When infinite-layer CuCaO₂ (under uniaxial strain of +1% in the [100] direction) is calculated with SevenNet-0 (machine-learned potential) (remark: without LO-TO splitting), the highest zone-center phonon frequency is 555 cm⁻¹. As measured, CuCaO2 (infinite-layer, P4/mmm) has a highest zone-centre phonon of 573 cm⁻¹ (film, 300 K, infrared reflectivity).